First-principles data

PtNi (space group R-3m)
functional: r²SCAN
volume: 13.4 Å³/atom

LaPdZnPb2 (space group I-4m2)
functional: r²SCAN
density: 9.709 g/cm³
mean distance to the nearest neighbour: 2.892 Å
lattice constant a: 4.580 Å
lattice constant c: 11.82 Å
mean distance from the Pb site to its 5 nearest neighbours: 2.772 Å

LuMoO4Br (space group P-1), uniaxially strained by +0.8% along [001]
functional: PBEsol
remark: without LO-TO splitting
highest zone-center phonon frequency: 943 cm-1

BaCaBeSb2 (space group Cmc21), P = 2 GPa
functional: N12
lowest optical phonon at the zone centre (negative if imaginary): 51.39 cm⁻¹

Nb2W3Cr4 (space group P-3m1)
functional: SevenNet-0 (machine-learned potential)
remark: without LO-TO splitting
highest zone-center phonon frequency: 220 cm-1

PdSn (space group P63/mmc)
functional: r²SCAN
remark: without LO-TO splitting
highest zone-center phonon frequency: 210 cm-1

ZnCdSi2P3As (space group P1)
functional: PET-OMAD-S (machine-learned potential)
shear modulus (Hill average): 41.06 GPa
Young's modulus (Hill average): 105.3 GPa
highest zone-centre vibration of the computed cell: 475.3 cm⁻¹
Poisson's ratio (Hill average): 0.282
longitudinal speed of sound in a polycrystal: 5.754 km/s
transverse speed of sound in a polycrystal: 3.171 km/s

chalcopyrite CuInSe2 (space group I-42d), uniaxially strained by -1.6% along [110]
functional: PET-MAD-S 1.6 (machine-learned potential)
volume: 24.5 Å³/atom
observed: unstrained CuInSe2 (I-42d): volume = 24.30 Å³/atom (293 K, diffraction)